Formula	Space group	Case	Functional	Remark	Result	experiment
HfGeTe₄	#36	-	HSE06@PBE	-	calculated smallest direct gap 0.678 eV	-
MoWSe₄	#51	ultrathin sheet, 4 layers	PBE0@PBE	-	calculated smallest direct gap 2.327 eV	bulk MoWSe4 (alloy, P63/mmc): smallest direct gap 1.56 eV (optical absorption at room temperature)
TiS (titanium monosulfide)	#187	-	DFT (PBE)	-	mean Fermi speed 2.186 10⁵ m/s	-
delta-titanium hydride	#225	(111) surface plane, 7.7 Å film	optB88-vdW	-	N(E) within ~0.2 eV of EF 0.764 states/eV per atom	-
Hg₃S₂Te	#156	Mn_Hg defect (next to 3 S and 1 Te), 1 in 12	r2SCAN meta-GGA	-	lattice parameter a 4.316 Å; c 10.65 Å; avg. dopant–NN distance (4 neighbors) 2.543 Å; relative change in mean atomic volume -1.441 %	-
Ba₂K₅Sb₃	#139	-	PBE+D4	-	formation energy from the elements -0.52 eV atom⁻¹	-
Sb₃Ga₃Se₆Te₂S	-	ultrathin sheet	DFT (PBEsol)	doubtful: the gap is so narrow that the bands may be inverted	harmonic mean of the directional hole effective masses 0.344 m0	-
AlCoZr₆Sb	#189	-	MACE-MPA-0 (machine-learned potential)	doubtful: it relaxed to a cell whose proportions differ from the given one's by over 8%	formation energy from the elements -0.46 eV atom⁻¹	-
ZnCdCl₄	#12	-	PBE+D3(BJ)	-	avg. interlayer spacing 5.833 Å	-
Sn₂S₃Se	#46	As_Se defect, 1 in 4	DFT (PBEsol)	doubtful	net magnetic moment of the simulation cell (spin only) 0.332 Bohr magnetons; largest local spin magnetic moment μ_spin 0.083 Bohr magnetons	-
SnNi₄Lu	#216	-	LAK	-	N(E) within ~0.4 eV of EF 0.854 states/eV per atom	-
ZrHf₃O₈	#115	V_O× defect (site 1 of 4), 48-atom cell, from the pure elements	DFT-LDA	doubtful: it includes the strain energy of another functional's geometry	ΔEf 6.73 eV	-
Ga₈Se₅S₃	-	ultrathin sheet	DFT (PBEsol)	doubtful	VBM depth below vacuum 6.03 eV	-
MnCdTe₂	#156	(112̄0) surface plane, 6.8 Å film	DFT (PBEsol)	not the ground state	specific surface energy 0.32 J m-2	-
MgGeN₂ (magnesium germanium nitride)	#156	(112̄0) surface plane, 6.4 Å film	HSE06@PBE	-	calculated smallest direct gap 2.254 eV	MgGeN2 (Pna21): band gap 4.28 eV (film, optical transmittance)
AgFeGa4Se8	P1	As substituting for Se (site 2 of 4), 1 in 16	DFT (PBE)	-	lattice parameter a 5.463 Å; lattice parameter b 7.066 Å; c 10.47 Å; avg. dopant–NN distance (3 neighbors) 2.464 Å; relative change in mean atomic volume -0.711 %	-
TaAs₂ (tantalum diarsenide)	#12	V_As× defect (5-fold site), under -0.8% of biaxial strain in the (010) plane, 36-atom cell	DFT (PBEsol)	-	average outward movement of the atoms coordinating the defect site 0.026 Å; maximum host-atom displacement Δr_max 0.121 Å	-
V5S4	I4/m	Te substituting for S, 1 in 12	r2SCAN meta-GGA	-	N(E) within ~0.4 eV of EF 0.619 states/eV per atom	-
face-centered cubic palladium	-	(110) surface plane, 6.8 Å film	DFT-LDA	-	E_vac − EF 5.14 eV	work function 5.2 eV (single crystal, (110) face, photoemission)
In₆Se₅S	#8	ultrathin sheet, 1 layer	PBE+D3	doubtful	harmonic mean of the directional hole effective masses 4.038 m0	-
MoWC₂S₂	#8	-	DFT (PBE)	doubtful: it includes the strain energy of another functional's geometry	formation energy from the elements 0.48 eV atom⁻¹	-
ZrGa2-type Al₂Ti	-	(010) surface plane, 18.1 Å film	MACE-MPA-0 (machine-learned potential)	-	specific surface energy 1.68 J m-2	-
CuCdSe₂	#160	-	MACE-MPA-0 (machine-learned potential)	-	V/N 25.2 A^3/atom	-
Ba₅P₄	#62	(001) surface plane, 8.4 Å film	r2SCAN meta-GGA	-	VBM depth below vacuum 2.13 eV	-
TiTlCsF₆	#156	-	DFT-LDA	-	formation energy from the elements -3.20 eV atom⁻¹	-
marcasite-type OsP2	Pnnm	(010) surface, 5.9 Å film	HSE06 hybrid DFT	-	calculated band gap 0.93 eV	bulk OsP2 (C18, Pnnm): band gap 1.2 eV
Mo₂GeSi₃	#38	(010) surface plane, 9.1 Å film	DFT (PBEsol)	-	N(E) within ~0.2 eV of EF 0.473 states/eV per atom	-
Ni₂GeSi	#4	(001) surface plane, 4.6 Å film	DFT (PBE)	doubtful: it includes the strain energy of another functional's geometry	specific surface energy 0.56 J m-2	-
Zn₂SeTe	#160	(112̄0) surface plane, 6.2 Å film	PBE+D3	doubtful: it includes the strain energy of another functional's geometry	specific surface energy 0.54 J m-2	-
4H-silicon carbide	#186	N_C defect (site 2 of 2), 1 in 16	HSE03	-	calculated width of the largest electronic gap close to EF 2.057 eV; calculated HOMO-LUMO gap 0.000 eV	undoped SiC (4H, P63mc): band gap 3.26 eV (300 K)
WTa	#65	(010) surface plane, 9.2 Å film	DFT (PBE)	-	E_vac − EF 4.76 eV	-
TiGeSi	F222	(110) surface, 4.2 Å film	DFT (PBEsol)	-	average nearest-neighbor distance ⟨dNN⟩ 2.501 Å; distance between the top and bottom atomic planes of the slab 3.219 Å; closest atom–atom distance 2.494 Å	-